PBEsol predicts that Li3LaBi2 (P-3m1) (+1% biaxial strain in the (0001) plane) has a volume of 24 Å³/atom. In experiments on unstrained Li3LaBi2 (P-3m1), the volume is 24.06 Å³/atom (200 K, diffraction).